DFT results

PBEsol predicts that monoclinic hafnium titanate (space group Pc) has a volume of 10.7 Å³ per atom. MACE-MPA-0 (machine-learned potential) predicts that VO2(B) (space group C2/m) has a volume of 12.0 Å³ per atom. Experiment gives VO2 (C2/m) a volume of 11.42 Å³/atom (diffraction). PET-OMat-S (machine-learned potential) gives hexagonal zirconium monosulfide (space group P63/mmc) a volume of 17.7 Å³ per atom. In experiments on ZrS (P4/nmm), the volume is 19.88 Å³/atom (diffraction). PBEsol predicts that monoclinic InAl2GaO6 (space group Cm) has a volume of 11.0 Å³ per atom. optB88-vdW gives zinc-blende beryllium selenide a volume of 17.4 Å³ per atom. SevenNet-l3i5 (machine-learned potential) predicts that orthorhombic FePd2Pt (space group Fmmm) has a volume of 14.6 Å³ per atom. r²SCAN predicts that orthorhombic ThAl2Pt (space group Cmcm) has a volume of 20.2 Å³ per atom. rev-vdW-DF2 predicts that tetragonal TeSe (space group P4/mmm) has a volume of 28.2 Å³ per atom.